Calculated properties

compound, symmetry, experimental value, theory, remark, result
Mn6Si2B, P-62m, -, r2SCAN, -, largest local moment 3.04 Bohr magnetons; μ0M 1.91 T; abs((N_↑ − N_↓)/(N_↑ + N_↓)) at EF 0.00 %; ferromagnetic stabilization energy relative to the lowest competing magnetic order 31 meV per magnetic atom
SnCr8Cu7O32, P-1, -, r2SCAN+U, -, largest local moment 0.64 Bohr magnetons; μ0M 0.10 T; abs((N_↑ − N_↓)/(N_↑ + N_↓)) at EF 100 %; ferromagnetic stabilization energy relative to the lowest competing magnetic order 4 meV per magnetic atom
MnNa4O4, P-1, -, r2SCAN, the magnetic order is undecided, largest local moment 2.26 Bohr magnetons; μ0M 0.30 T; ferromagnetic stabilization energy relative to the lowest competing magnetic order 0.0 meV per magnetic atom
Fe4MnSiB2, I4/mcm, "Fe4MnSiB2 (alloy, tetragonal Cr5B3 type, I4/mcm): saturation moment per atom = 1.065 μB (5 K, SQUID magnetometry)", r2SCAN, -, largest local moment 2.58 Bohr magnetons; μ0M 1.63 T; abs((N_↑ − N_↓)/(N_↑ + N_↓)) at EF 18 %; ferromagnetic stabilization energy relative to the lowest competing magnetic order 53 meV per magnetic atom
MnTiSe4, P2/m, -, r2SCAN+rVV10, the magnetic order is undecided, largest local moment 3.24 Bohr magnetons; μ0M 0.27 T; abs((N_↑ − N_↓)/(N_↑ + N_↓)) at EF 76 %; ferromagnetic stabilization energy relative to the lowest competing magnetic order 1 meV per magnetic atom
CuFe2Ge2, Pmma, -, r2SCAN, -, largest local moment 2.37 Bohr magnetons; μ0M 0.00 T; abs((N_↑ − N_↓)/(N_↑ + N_↓)) at EF 0.00 %; ferromagnetic stabilization energy relative to the lowest competing magnetic order -34 meV per magnetic atom
Bi7TcSb24Se48, P1, -, r2SCAN+rVV10, -, largest local moment 2.59 Bohr magnetons; μ0M 0.00 T; ferromagnetic stabilization energy relative to the lowest competing magnetic order -4 meV per magnetic atom
HgAg2F5, C2/c, -, r2SCAN, the magnetic order is undecided, largest local moment 0.29 Bohr magnetons; μ0M 0.00 T; abs((N_↑ − N_↓)/(N_↑ + N_↓)) at EF 0.00 %; ferromagnetic stabilization energy relative to the lowest competing magnetic order 0.0 meV per magnetic atom
Ta16NiBa7O48, Cm, -, PBEsol, the magnetic order is undecided, largest local moment 1.47 Bohr magnetons; μ0M 0.02 T; ferromagnetic stabilization energy relative to the lowest competing magnetic order 0.0 meV per magnetic atom
NbLuSi, P4/nmm, -, r2SCAN, the magnetic order is undecided, largest local moment 0.17 Bohr magnetons; μ0M 0.12 T; abs((N_↑ − N_↓)/(N_↑ + N_↓)) at EF 18 %; ferromagnetic stabilization energy relative to the lowest competing magnetic order 2 meV per magnetic atom
Sr2CrO4, I4/mmm, -, r2SCAN+U, -, largest local moment 1.64 Bohr magnetons; μ0M 0.00 T; ferromagnetic stabilization energy relative to the lowest competing magnetic order -35 meV per magnetic atom
NaRuOBr4, C2/m, -, r2SCAN+rVV10, the magnetic order is undecided, largest local moment 0.28 Bohr magnetons; μ0M 0.00 T; abs((N_↑ − N_↓)/(N_↑ + N_↓)) at EF 0.00 %; ferromagnetic stabilization energy relative to the lowest competing magnetic order -2 meV per magnetic atom
BaPt2O6, P-31m, -, r2SCAN+rVV10, -, largest local moment 0.31 Bohr magnetons; μ0M 0.00 T; abs((N_↑ − N_↓)/(N_↑ + N_↓)) at EF 0.00 %; ferromagnetic stabilization energy relative to the lowest competing magnetic order -7 meV per magnetic atom
VLa16Si11, P-4, -, r2SCAN, the magnetic order is undecided, largest local moment 3.49 Bohr magnetons; μ0M 0.10 T; abs((N_↑ − N_↓)/(N_↑ + N_↓)) at EF 56 %; ferromagnetic stabilization energy relative to the lowest competing magnetic order -8 meV per magnetic atom
Ir2MnTi, Fm-3m, -, r2SCAN, -, largest local moment 3.94 Bohr magnetons; μ0M 0.99 T; abs((N_↑ − N_↓)/(N_↑ + N_↓)) at EF 19 %; ferromagnetic stabilization energy relative to the lowest competing magnetic order 63 meV per magnetic atom
TiTa2Fe8Al, R3m, -, r2SCAN, -, largest local moment 2.44 Bohr magnetons; μ0M 1.11 T; abs((N_↑ − N_↓)/(N_↑ + N_↓)) at EF 5 %; ferromagnetic stabilization energy relative to the lowest competing magnetic order 92 meV per magnetic atom
AuSi29N40, P1, -, r2SCAN, the magnetic order is undecided, largest local moment 0.25 Bohr magnetons; μ0M 0.02 T; ferromagnetic stabilization energy relative to the lowest competing magnetic order 0.0 meV per magnetic atom
Hf5CrBa24O36, P-1, -, r2SCANh, the magnetic order is undecided, largest local moment 1.72 Bohr magnetons; μ0M 0.02 T
KGdW2O8, C2/c, -, r2SCAN, the magnetic order is undecided, largest local moment 6.87 Bohr magnetons; μ0M 0.00 T; ferromagnetic stabilization energy relative to the lowest competing magnetic order 0.0 meV per magnetic atom
NiSc6Te2, P-62m, -, r2SCAN, the magnetic order is undecided, largest local moment 0.06 Bohr magnetons; μ0M 0.04 T; abs((N_↑ − N_↓)/(N_↑ + N_↓)) at EF 19 %; ferromagnetic stabilization energy relative to the lowest competing magnetic order 1 meV per magnetic atom
CoYBa2O5, P21/c, -, HSE06, -, largest local moment 2.85 Bohr magnetons; μ0M 0.00 T; ferromagnetic stabilization energy relative to the lowest competing magnetic order -2 meV per magnetic atom
Ti2Zr, P6/mmm, -, r2SCAN, -, largest local moment 0.78 Bohr magnetons; μ0M 0.00 T; abs((N_↑ − N_↓)/(N_↑ + N_↓)) at EF 0.00 %; ferromagnetic stabilization energy relative to the lowest competing magnetic order -17 meV per magnetic atom
MnZr15Si16, C2, -, r2SCAN, the magnetic order is undecided, largest local moment 3.77 Bohr magnetons; μ0M 0.08 T; abs((N_↑ − N_↓)/(N_↑ + N_↓)) at EF 9 %; ferromagnetic stabilization energy relative to the lowest competing magnetic order 19 meV per magnetic atom
Ga4Mn13Bi2Si2O28, C2/m, -, r2SCAN+U, the magnetic order is undecided, largest local moment 4.30 Bohr magnetons; μ0M 0.10 T; ferromagnetic stabilization energy relative to the lowest competing magnetic order -47 meV per magnetic atom